Simulation summary

compound & space group & system & theory & atomic volume [Å³/atom] & lab value \\
\hline
TaPd & P4/nmm & (001) biaxial strain, ε = +1.5% & r²SCAN & 16.7 & - \\
GaAl$_2$P$_3$ & Cc & uniaxial strain ∥ [100]: +1% & PBEsol & 20.5 & - \\
MgCdBe$_2$Te$_4$ & P3m1 & - & r²SCAN & 28.3 & - \\
Ti$_2$Co$_2$SiGe & P2$_1$/m & P = 8 GPa & PET-OMat-S (machine-learned potential) & 12.9 & - \\
Pb$_3$SnS$_4$ & C2/c & uniaxial strain ∥ [001]: -0.5% & N12 & 25.7 & - \\
D022 VPt3 & I4/mmm & -0.75% biaxial strain in the (100) plane & MEAM (force field) & 14.4 & unstrained VPt3 (I4/mmm): volume 14.36 Å³/atom (diffraction) \\
Ti$_5$Ru$_3$ & Im$\bar{3}$m & - & PET-OMat-S (machine-learned potential) & 15.0 & - \\
Cs$_2$H$_2$Te & C2/c & (010) biaxial strain, ε = -1% & LDA & 31.4 & - \\